Crystal & Space group & System & Theory & Mean atomic volume [Å³/atom] & experiment \\
\hline
Ca2IrInN & P4/mmm & - & rMS-RPBEl & 20.7 & - \\
Y$_{2}$La$_{3}$Mg & P4/mmm & +0.75% strain applied along the [110] axis & OFR2 & 33.1 & - \\
titanite-type CaGe2O5 & C2/c & -1% biaxial strain in the (001) plane & DFT (r2SCAN) & 11.2 & unstrained CaGe2O5 (P1): volume 11.28 Å³/atom (diffraction) \\
Cu$_{2}$RbCs$_{3}$P$_{2}$ & Pm & -1.2% isotropic strain within the (100) plane & DFT (r2SCAN) & 31.9 & - \\
Ag2CdVTe4 & I-42m & - & TM & 30.9 & - \\
KBaHgSb & F-43m & - & vdW-DF3-opt2 & 34.7 & - \\
zinc(II) oxide (ZnO) & P4$_{2}$/mnm & +0.8% strain applied along the [001] axis & DFT (r2SCAN) & 12.4 & unstrained ZnO (P63mc): volume 11.90 Å³/atom (293 K, diffraction) \\
ZnIr$_{2}$V & P4/mmm & -1% isotropic strain within the (001) plane & PET-OMat-S (machine-learned potential) & 14.0 & - \\